We ran LDA on BiNb2Ge2Sb (space group P4mm) (-0.8% biaxial strain in the (100) plane) and found that its calculated Eg is 0.00 eV.
We ran PBEsol on YAlO3 (yttrium orthoaluminate) (space group I4/mcm, tetragonal) (remark: without LO-TO splitting) and found that its highest-frequency Γ mode without LO–TO splitting is 790 cm⁻¹.
When ZnGeAs2 (zinc germanium arsenide) (space group P-4m2, tetragonal) is calculated with SevenNet-0 (machine-learned potential), the V/N is 23.6 A^3/atom. In the lab, ZnGeAs2 (I-42d) shows a volume of 22.40 Å³/atom (diffraction).
We ran LAK on IrPtNi2Si4 (space group Pm, monoclinic) and found that its electronic density of states near the Fermi level (within about 0.2 eV) is 0.255 states/eV per atom.
When Na2CuVF6 (space group P21/c, monoclinic) is calculated with PBE+U, the formation enthalpy is -2.75 eV per atom.
When CoNi3 (space group Cmmm, orthorhombic) is calculated with PBEsol, the first-shell Co bond distance (max.) is 2.452 Å.
We ran TASK on LuNbP2I2 (space group Pm, monoclinic) ((100) biaxial strain, ε∥ = +4.5%, ε⊥ = 0) and found that its calculated Eg is 1.38 eV.
When WMoP2Br2 (space group P-6m2) (at 1 GPa) is calculated with PBE+D3(BJ), the a-axis lattice constant is 3.183 Å, the lattice parameter c is 12.11 Å, the calculated density is 7.837 g/cm3, the mean nearest-neighbor separation is 2.534 Å, the shortest Br nearest-neighbour distance is 2.625 Å and the first-shell Br bond distance (max.) is 2.625 Å.
We ran PBEsol on InGaO3 (space group Cm, monoclinic) (+3% strain applied along the [001] axis) (remark: doubtful) and found that its mh* (harmonic average over directions) is 1.822 m0.
We ran optB88-vdW on WMo3Se8 (space group Imm2) and found that its mh* (harmonic average over directions) is 0.865 m0.
We ran MACE-MPA-0 (machine-learned potential) on delafossite AuAlO2 (space group R-3m, rhombohedral) (remark: without LO-TO splitting) and found that its highest-frequency Γ mode without LO–TO splitting is 601 cm⁻¹.
When BiCuSeO (space group P4/nmm) (+1.6% uniaxial strain along [100]) is calculated with PET-MAD-S 1.6 (machine-learned potential), the V/N is 17.5 A^3/atom.
When Pb2FeTaO6 (lead iron tantalate) (space group Pmm2, orthorhombic) is calculated with PBE (remark: not the ground state), the electronic density of states near the Fermi level (within about 0.2 eV) is 0.223 states/eV per atom, the spin polarization ratio near the Fermi energy is -54.70 % and the maximum local spin moment is 3.672 Bohr magnetons. In experiments on Pb2FeTaO6 (alloy, R3m), the ordered moment is 3.08 μB (for Fe, 10 K, neutron powder diffraction).
We ran LDA on In2GaAsSb2 (space group P3m1) (at 3 GPa) (remark: without LO-TO splitting) and found that its highest-frequency Γ mode without LO–TO splitting is 232 cm⁻¹.
We ran MACE-MPA-0 (machine-learned potential) on MnO2 (manganese dioxide) (space group P42nm, tetragonal) and found that its V/N is 9.8 A^3/atom. As measured, MnO2 (P42/mnm) has a volume of 9.24 Å³/atom (diffraction).
When orthorhombic stannous fluoride is calculated with rev-vdW-DF2, the calculated minimum direct energy gap is 3.843 eV.
When CdZnS2 (space group R3m) (-2.4% uniaxial strain along [0001]) is calculated with r²SCAN, the mh* (harmonic average over directions) is 0.394 m0, the E_strained − E_unstrained is 4.093 meV atom⁻¹ and the σ (uniaxial, tension positive) is -2.240 GPa.
We ran PBEsol on HfTa2NbSi4 (space group Pmm2) and found that its V/N is 16.0 A^3/atom.
We ran r²SCAN on LaAuGe (space group P63mc) (remark: doubtful) and found that its electronic density of states near the Fermi level (within about 0.2 eV) is 0.197 states/eV per atom.
When Pb2SiGe3 (space group P3m1, trigonal) (under biaxial strain of +1% in the (0001) plane) is calculated with PBE, the strain perpendicular to the (0001) plane is -0.625 %.
We ran PBE on Li2Sc2SiGe3O12 (space group P1, triclinic) and found that its formation enthalpy is -2.41 eV per atom.
We ran GW (G0W0@PBE) on HgMgS2 (space group P3m1, trigonal) and found that its calculated minimum direct energy gap is 1.405 eV.
When BaCaPd4P4 (space group I4/mmm) is calculated with vdW-DF-C09, the electronic density of states near the Fermi level (within about 0.2 eV) is 0.321 states/eV per atom.
We ran PBE on hcp aluminum and found that its C13 is 53.94 GPa, its C33 is 112.7 GPa and its C44 is 12.04 GPa.